Computed values

- 8H-silicon carbide, -0.8% biaxial strain in the (10-10) plane: PET-OMAD-S (machine-learned potential) energy relative to the unstrained cell 2.236 meV/atom, mean in-plane stress, positive in tension -4.328 GPa
- aluminium phosphate (AlPO4) [P-42_1m, no. 113]: SevenNet-0 (machine-learned potential) formation energy -2.19 eV/atom [measured: AlPO4 (phase not stated): formation enthalpy -1733.8 kJ/mol (single crystal, 298 K)]
- tetragonal BTO [P4mm, no. 99]: LDA (remark: without LO-TO splitting) highest zone-center phonon 506 cm-1 [measured: highest zone-centre phonon 515 cm⁻¹ (single crystal, Raman)]
- titanium disulfide (TiS2), 2D form: r2SCAN mean in-plane Young's modulus of the sheet 84.67 N/m
- RuPbO3Te [Amm2, no. 38]: PBEsol magnetic moment 0.14 μB/atom
- PtPdGeSi [Pm, no. 6], +2% biaxial strain in the (001) plane: PET-OMAD-S (machine-learned potential) energy relative to the unstrained cell 7.990 meV/atom, mean in-plane stress, positive in tension 4.097 GPa
- iron(II) sulfide (FeS) [P4/nmm, no. 129]: WC (remark: not the ground state) magnetic moment 0.65 μB/atom
- ordered Ta0.25Nb0.75P [Cc, no. 9], Cc order with 38% unlike pairs: PBE volume 16.0 Å³/atom
- LiTiWO5 [Amm2], +0.75% uniaxial strain along [001]: PBEsol volume 11.6 Å³/atom
- rhombohedral cesium germanium tribromide: PBEsol elastic constant C33 24.25 GPa, elastic constant C44 13.21 GPa, Poisson's ratio (Hill average) 0.214, longitudinal speed of sound in a polycrystal 2.671 km/s, transverse speed of sound in a polycrystal 1.612 km/s, elastic Debye temperature 165.4 K
- ordered AlIn0.5Ga0.5O3 [P-3m1, no. 164], +0.75% uniaxial strain along [0001]: LDA electron effective mass 0.29 m_e
- WSnTe4 [P-6m2, no. 187]: rev-vdW-DF2 density of states within about 0.2 eV of the Fermi level 0.388 states/eV per atom